formula	symmetry	case	functional	result	measured
BrCl5InLi2Rb	P1, No. 1	-	r2SCAN meta-GGA	ρ 2.728 g/cm^3; mean nearest-neighbour distance 2.607 Å; lattice parameter a 6.473 Å; unit-cell parameter b 6.483 Å; unit-cell edge length c 8.536 Å; average bond length from Cl to its 3 closest atoms 2.564 Å	-
ordered TaSi0.5Ge0.5	P2/m, No. 10	-	WC	electronic DOS in a window of about ±0.2 eV centered on the Fermi energy 0.418 states/eV per atom; ⟨v_F⟩ 7.516 10⁵ m/s	-
B3N4Sc	Pm, No. 6	-	HSE06 hybrid DFT	E_f -1.00 eV atom⁻¹	-
Sc-Ru-Ni compound Sc2Ru3Ni	R-3m, No. 166	-	HSE06 hybrid DFT	electronic DOS in a window of about ±0.2 eV centered on the Fermi energy 0.384 states/eV per atom	-
BiTaSe4	I41/a	-	AM05	mean atomic volume 27.0 Å3/atom	-
ordered Ga0.5Al0.5P	I-42d, No. 122	ε_biax = +3% in the (001) plane	PBEsol on HSE06 bands + SOC	spherically averaged electron mobility μ_n (300 K) 355.5 cm²/Vs; average electron mobility μ_e parallel to the strain plane at room temperature 481.1 cm²/Vs; μ_e at room temperature (⊥ strained plane) 104.3 cm²/Vs; hole mobility μ_h at room temperature (averaged over directions) 440.0 cm²/Vs; average hole mobility in the strained plane at room temperature 352.0 cm²/Vs; p-type carrier mobility at room temperature, perpendicular to the plane of applied strain 616.0 cm²/Vs	-
MgTiF6	Fm-3m	-	DFT (PBEsol)	static k value 6.2	-
Mg-Sc-Ir-Rh compound MgScIrRh	F-43m, No. 216	-	HSE12s	electronic DOS in a window of about ±0.2 eV centered on the Fermi energy 0.297 states/eV per atom; ⟨v_F⟩ 10.47 10⁵ m/s	-
ordered Zn0.2Cd0.8S0.4Se0.6	R3m, No. 160	-	PET-MAD-S 1.6 (machine-learned potential)	elastic constant C44 14.95 GPa; ν (Hill average) 0.357; speed of sound (longitudinal, polycrystalline) 3.838 km/s; transverse wave speed c_T in a polycrystalline solid 1.808 km/s; Θ_D (elastic) 204.0 K	-
4H-silver	-	ε_biax = +1% in the (0001) plane	r2SCAN meta-GGA	mean atomic volume 17.5 Å3/atom	unstrained Ag (P63/mmc): volume = 18.04 Å³/atom (diffraction)
TiTaZn4	P4/mmm	on the lattice of TiVZn4	rev-vdW-DF2	electronic DOS in a window of about ±0.2 eV centered on the Fermi energy 0.488 states/eV per atom	-
Sr-Ag-Zn-Ga compound SrAgZnGa2	I-4m2, No. 119	-	DFT (PBEsol)	electronic DOS in a window of about ±0.2 eV centered on the Fermi energy 0.447 states/eV per atom; VRH shear modulus G 26.70 GPa; Hill Young's modulus E_H 70.07 GPa; elastic constant C11 103.3 GPa; elastic constant C12 26.38 GPa; elastic constant C13 52.75 GPa	-
Ba4BiAsO8	Cmmm	-	evGW0@PBEsol	calculated min. direct gap 3.321 eV	-
AsMgSbSn	R3m, No. 160	-	SevenNet-l3i5 (machine-learned potential)	compression modulus 36 GPa	-
lithium titanium iodide Li2TiI6	R-3, No. 148	-	rVV10	directional harmonic mean hole mass ⟨1/m_h*⟩⁻¹ 0.474 m_e; VRH shear modulus G 10.06 GPa; Hill Young's modulus E_H 25.52 GPa; elastic constant C11 37.93 GPa; elastic constant C12 12.98 GPa	-
rhodium platinum arsenide RhPtAs	F-43m, No. 216	-	PBEsol+DMFT	maximum PM-phase persistent d-shell moment 0.097 Bohr magnetons; maximum equal-time d-shell moment 1.187 Bohr magnetons; QP mass enhancement 1.079	-